Simulation summary

PBEsol run on Ga4Se7S (No. 1) finished: formation enthalpy = -0.4 eV atom⁻¹
MACE-MPA-0 (machine-learned potential) run on MgIrAgAl (No. 216) finished: cell volume per atom = 15 Å3/atom
r2SCAN run on NaS (C2/m) finished: direction-averaged lattice contribution to the thermal conductivity at 300 K = 3.026 W/(m K), orientation-averaged phonon thermal conductivity at 300 K for isotopically pure material = 3.030 W/(m K)
r2SCAN+SOC run on CsGeTeS2 (No. 1) finished: theoretical smallest direct gap = 1.433 eV
PET-OMat-S+D3(BJ) (machine-learned potential) run on Mg6TeS5 (No. 8) (remark: without LO-TO splitting) finished: highest phonon wavenumber at q = 0 (without LO–TO splitting) = 400 cm⁻¹
r2SCAN+D3(BJ) run on CaSc2O4 (calcium scandium oxide) (No. 227) finished: electron band mass = 0.87 m0
rVV10 run on HfTiSe2Te2 (No. 10), -2% uniaxial strain along [010] finished: D(E) averaged from about 0.2 eV below to about 0.2 eV above E_F = 0.307 states/eV per atom, strain energy = 2.248 meV atom⁻¹, σ (uniaxial, tension positive) = -1.383 GPa
WC run on OsSbS (No. 14), on the lattice of FeSbS finished: theoretical smallest direct gap = 1.574 eV; vs expt.: unstrained OsSbS (P21/c): band gap 1.2 eV (powder, 300 K, handbook value)
PBEsol run on LaGa6 (No. 123) finished: lowest zone-centre optic mode frequency (negative when imaginary) = -56.61 cm⁻¹
DD-RSH-CAM run on BaSr5SSe3Te2 (No. 8), -2.4% uniaxial strain along [100] finished: theoretical smallest direct gap = 3.380 eV
r2SCAN run on Hf3VSi2 (No. 65) finished: maximum phonon frequency at Γ (simulation cell) = 367.0 cm⁻¹
PBEsol+D3(BJ) run on InAl2P3 (No. 44), at 2 GPa finished: theoretical band-gap energy = 1.4 eV
PBEsol run on InBAl6N8 (No. 156) (remark: doubtful) finished: static dielectric constant κ = 13
r2SCAN run on PbCO2Cl (C2/m), -1% biaxial strain in the (010) plane finished: lattice constant a = 5.871 Å, length of lattice vector b = 5.939 Å, cell parameter along the c axis = 9.379 Å, ρ = 5.850 g/cm³, mean nearest-neighbour distance = 1.859 Å, shortest Pb–neighbor distance in the first coordination shell = 2.508 Å; vs expt.: PbCO2Cl (C2/m): a = 5.941, b = 5.871, c = 9.421 Å (powder X-ray diffraction, on the paper's own axes)
r2SCAN+rVV10 run on MnZnSe2 (P-4m2) (remark: not the ground state; without LO-TO splitting) finished: highest phonon wavenumber at q = 0 (without LO–TO splitting) = 233 cm⁻¹
LDA (VWN) run on Pd5Ag (P4/mmm) finished: D(E) averaged from about 0.2 eV below to about 0.2 eV above E_F = 1.759 states/eV per atom
vdW-DF-cx run on RuCo3Ni2 (No. 156) finished: theoretical band-gap energy = 0.0 eV
MS-B86bl run on zinc-blende beryllium monoxide, +2% biaxial strain in the (110) plane, other dimensions held finished: theoretical smallest direct gap = 7.364 eV; vs expt.: unstrained BeO (P63mc): band gap 10.6 eV
HSE06 run on B19 TiPd (No. 51), +3.38% shear strain between [001] and [100] finished: D(E) averaged from about 0.2 eV below to about 0.2 eV above E_F = 0.764 states/eV per atom, mean Fermi velocity ⟨v_F⟩ = 3.920 10⁵ m/s, strain energy = 1.872 meV atom⁻¹, shear stress = 1.240 GPa
DD-r2SCANH run on RbAgCdTe2 (No. 119), on the lattice of RbNaCdTe2 finished: theoretical band-gap energy = 1.7 eV
GAM run on Al4As3Bi (No. 215), on the lattice of Ga4As3Bi finished: lowest zone-centre optic mode frequency (negative when imaginary) = 76.09 cm⁻¹
r2SCAN run on Mo3Cr (No. 71), -1% biaxial strain in the (001) plane finished: lattice constant a = 3.056 Å, length of lattice vector b = 4.321 Å, cell parameter along the c axis = 8.781 Å, ρ = 9.735 g/cm³, mean nearest-neighbour distance = 2.646 Å, shortest Mo–neighbor distance in the first coordination shell = 2.646 Å
AM05 run on Ti4CN3 (No. 65) finished: D(E) averaged from about 0.2 eV below to about 0.2 eV above E_F = 0.360 states/eV per atom
r2SCAN run on RbNS3 (R3m) (remark: without LO-TO splitting) finished: highest phonon wavenumber at q = 0 (without LO–TO splitting) = 810 cm⁻¹
HSE06 run on NaLi4NBr2 (No. 166) finished: formation enthalpy = -1.0 eV atom⁻¹
PBEsol run on Ti2Al (No. 189) finished: D(E) averaged from about 0.2 eV below to about 0.2 eV above E_F = 0.711 states/eV per atom
HSE06 run on Sr2As2O2Te3 (No. 12) finished: theoretical smallest direct gap = 1.396 eV, shear modulus (VRH average) = 16.75 GPa, polycrystalline Young's modulus (Hill) = 41.72 GPa, Poisson's ratio (Voigt–Reuss–Hill average) = 0.245, isotropic aggregate V_P = 3.056 km s⁻¹, isotropic aggregate V_S = 1.775 km s⁻¹
r2SCAN+D3(BJ)-ATM run on β-Ge3N4 (P63/m), at 5 GPa finished: theoretical smallest direct gap = 2.993 eV
PBEsol run on CsZnP (No. 194) finished: c13 = 9.80 GPa, c33 = 64.28 GPa, c44 = 16.66 GPa, Poisson's ratio (Voigt–Reuss–Hill average) = 0.223, isotropic aggregate V_P = 3.979 km s⁻¹, isotropic aggregate V_S = 2.375 km s⁻¹
r2SCAN run on TaTiGe (No. 189), on the lattice of ZrTiGe (remark: doubtful: the average over energy may be far from the value at the Fermi level itself, and can even change the other way) finished: D(E) averaged from about 0.2 eV below to about 0.2 eV above E_F = 0.770 states/eV per atom
HSE06 run on SrAgO2 (No. 65) finished: theoretical band-gap energy = 0.0 eV
r2SCAN run on Y2Co2Ga (No. 71) finished: lowest zone-centre optic mode frequency (negative when imaginary) = 120.0 cm⁻¹